First-principles data

Crystal, Space group, Case, Functional, Remark, Volume [A^3/atom], observed
Cu2Rh5, Immm, -2.4% uniaxial strain along [001], r²SCAN, -, 13.1, -
Ba4Mg4AsP3O2, Amm2, -, HSE06, -, 22.6, -
NbZrSe4, P2/m, -, GFN1-xTB (tight binding), doubtful: it relaxed to a cell whose proportions differ from the given one's by over 8%, 20.7, -
2H-TaS2, P63/mmc, -, rVV10, -, 19.8, volume 19.18 Å³/atom (diffraction)
boron phosphide, P63/mmc, -1.5% biaxial strain in the (0001) plane, GFN1-xTB (tight binding), -, 16.5, unstrained BP (F-43m): volume 11.77 Å³/atom (diffraction)
Al2In3Sb3As2, Cm, +1% biaxial strain in the (001) plane, HSE06, -, 30.1, -
PtAg3, I4/mmm, -, PBEsol, -, 16.1, -
SnCdCu2Te4, Pmm2, -, PET-MAD-S 1.6 (machine-learned potential), -, 30.4, -
AlGaTeSSe, Pc, -, PET-OMat-S+D3(BJ) (machine-learned potential), -, 27.7, -
GaHf8N4, I4/m, -, r²SCAN, -, 15.4, -
Hf3SiO, Cmcm, -, HISS, -, 15.8, -
GaAlAu2Se4, I222, -, BEEF-vdW, doubtful: it relaxed to a cell whose proportions differ from the given one's by over 8%, 28.3, -
C6H12AgN2O8, P-1, -2.4% biaxial strain in the (001) plane, rVV10, -, 9.1, -
InAl2GaCo3, C2/m, -4.5% biaxial strain in the (001) plane, PET-OMat-S (machine-learned potential), -, 13.4, -
VNi2AuS4, P-42m, -, PBEsol, -, 19.3, -
Mo2Lu2C3, C2/m, -1.5% biaxial strain in the (001) plane, PBEsol, -, 13.4, -
In2Ru, Fddd, -, MACE-MPA-0 (machine-learned potential), -, 18.6, -
AlLi7, P-1, -, HISS, -, 18.7, -
VZrS2Se2, P-6m2, -, r2SCAN+D3(BJ), -, 21.3, -
CFN, Imm2, at 3 GPa, LDA, -, 12.0, -
Sc3Al2Ga2N7, R3m, -, PBEsol, -, 9.9, -
Al2InN2As, P3m1, -, PBEsol, -, 15.8, -
C3Se8, P-1, -, LDA, -, 21.6, -
Al3PtW2, R-3m, -, r2SCAN+SOC, -, 14.6, -
C2H9N11O8, C2/c, -, rVV10, -, 9.1, "volume 9.46 Å³/atom (293 K, diffraction)"
Ti6MoNb, P4/mmm, -, r2SCAN+rVV10, -, 16.8, -
AlZnAg2Te4, Fmm2, -, PBEsol, -, 29.3, -
Cr3MoNbC2, Cm, +2% uniaxial strain along [001], r²SCAN, -, 10.8, -
yttrium niobate, I41/amd, -, PBEsol, -, 14.4, YNbO4 (C2/c): volume 12.36 Å³/atom (diffraction)
rubidium orthosilicate, P-1, -2% uniaxial strain along [100], MACE-MPA-0 (machine-learned potential), -, 20.7, -
ZrHfCN, P4mm, -, OFR2, -, 12.2, -
PrLi2In, Fm-3m, -, PBEsol, -, 20.9, -